First-principles data

formula  theory  atomic volume [Å^3/atom]  measured
trigonal K2GeF6  DFT-r2SCAN  14.0  volume = 14.13 Å³/atom (diffraction)